Computed values

Q: What does DFT (r2SCAN) give for Y2Sn(CN2)4 in P21/m?
A: The V/N is 13.6 Å3/atom.

Q: What does r2SCAN+rVV10 give for K2TaNbTe4 in P-6m2?
A: The V/N is 27.7 Å3/atom.

Task: estimate the DFT (r2SCAN) result for MnIr2Cu in P4/nmm.
Answer: V/N 13.2 Å3/atom

Task: estimate the DFT (r2SCAN) result for Ta6Nb2PS in P4mm.
Answer: V/N 17.4 Å3/atom

Q: What does DFT (r2SCAN) give for GdTa7O19 in P-6c2?
A: The V/N is 12.4 Å3/atom.

Task: estimate the hybrid DFT (HSE06) result for ZnHfTa2O8 in P-42_1m.
Answer: V/N 11.8 Å3/atom

Task: estimate the r2SCAN+rVV10 result for permingeatite (Cu3SbSe4).
Answer: V/N 22.3 Å3/atom
As measured, it has a volume of 22.59 Å³/atom (diffraction).

Task: estimate the r2SCAN+rVV10 result for wulfenite (PbMoO4).
Answer: V/N 14.7 Å3/atom
In experiments on it, the volume is 14.88 Å³/atom (diffraction).

Task: estimate the DFT (r2SCAN) result for Hf2ZnSb3 in P-4m2.
Answer: V/N 22.1 Å3/atom

Task: estimate the DFT (r2SCAN) result for Cu2SiO3 in C2/c.
Answer: V/N 12.9 Å3/atom

Q: What does DFT (r2SCAN) give for Ti2IrAu2 in I4/mmm?
A: The V/N is 16.2 Å3/atom.

Q: What does DFT (r2SCAN) give for Li3Zn4NbSe4S4 in P-4?
A: The V/N is 22.0 Å3/atom.

Task: estimate the HSE06+D3 result for CsBeAl2SbTe3 in C2221.
Answer: V/N 29.5 Å3/atom

Task: estimate the DFT (r2SCAN) result for monoclinic NiP2 (no spin).
Answer: V/N 14.7 Å3/atom
In experiments on NiP2 (C2/c), the volume is 14.50 Å³/atom (diffraction).

Q: What does DFT (r2SCAN) give for Sc2HfZrCN3 in R3m?
A: The V/N is 11.8 Å3/atom.

Task: estimate the DFT (r2SCAN) result for Tm2Ru3Ge5 in Ibam.
Answer: V/N 17.2 Å3/atom

Q: What does r2SCAN+rVV10 give for ZrVBi in I4/mmm (no spin)?
A: The V/N is 20.9 Å3/atom.

Q: What does r2SCAN+rVV10 give for Mo3N4 in P63/mmc (no spin)?
A: The V/N is 9.8 Å3/atom.

Task: estimate the DFT-PBEsol result for Th2CuAu3 in P6/mmm.
Answer: V/N 21.2 Å3/atom

Q: What does DFT (r2SCAN) give for Fe4AlB4 in Immm?
A: The V/N is 8.6 Å3/atom.

Q: What does r2SCAN+rVV10 give for Bi15TcO8Se16 in P4mm?
A: The V/N is 23.9 Å3/atom.

Q: What does DFT (r2SCAN) give for CsK6Lu7Hf5O24 in P1?
A: The V/N is 17.1 Å3/atom.

Task: estimate the HSEsol result for Sn3GeSe4 in Pmc21.
Answer: V/N 25.3 Å3/atom

Task: estimate the DFT (r2SCAN) result for Ru3Al in P6_3/mmc.
Answer: V/N 13.8 Å3/atom